crystal & symmetry & theory & remark & highest zone-center phonon [cm⁻¹] & lab value \\
\hline
K2ZnSi2O6 & C222_1 & r²SCAN & without LO-TO splitting & 1042 & - \\
strontium scandium oxide Sr3Sc4O9 & R3 & r²SCANh & without LO-TO splitting & 743 & - \\
Ba3Lu4O9 & R3 & r²SCAN+rVV10 & without LO-TO splitting & 696 & - \\
Sr5Nb2O10 & Cmc21 & r²SCANh & without LO-TO splitting & 820 & - \\
chalcopyrite-type BeSiP2 & - & r²SCANh & without LO-TO splitting & 601 & - \\
benitoite-type BaSi4O9 & - & r²SCAN0 & without LO-TO splitting & 1213 & - \\
ordered In0.75Ga0.25Sb & P-43m & HSEsol & without LO-TO splitting & 204 & - \\
Ga3BN4 & Cm & r²SCANh & without LO-TO splitting & 838 & - \\
ordered Mg0.2Zn0.8Te & P3m1 & HSEsol & without LO-TO splitting & 303 & - \\
SrZnB2O5 & C2/c & r²SCANh & without LO-TO splitting & 1465 & - \\
manganese niobium oxide MnNb2O6 & Pbcn & r²SCAN+U & without LO-TO splitting & 863 & - \\
barium vanadium oxide Ba2V2O7 & P-1 & r²SCAN & without LO-TO splitting & 935 & - \\
lutetium vanadium oxide LuV2O6 & P-1 & r²SCAN+U & without LO-TO splitting & 880 & - \\
zinc tin sulfide Zn2SnS4 & I-42m & r²SCANh & without LO-TO splitting & 358 & - \\
wolframite-type InVO4 & P2/c & r²SCAN & without LO-TO splitting & 827 & InVO4 (Cmcm): highest zone-centre phonon = 918 cm⁻¹ (Raman) \\
strontium nickel molybdenum oxide Sr2NiMoO6 & I4/m & r²SCAN+U & without LO-TO splitting & 819 & - \\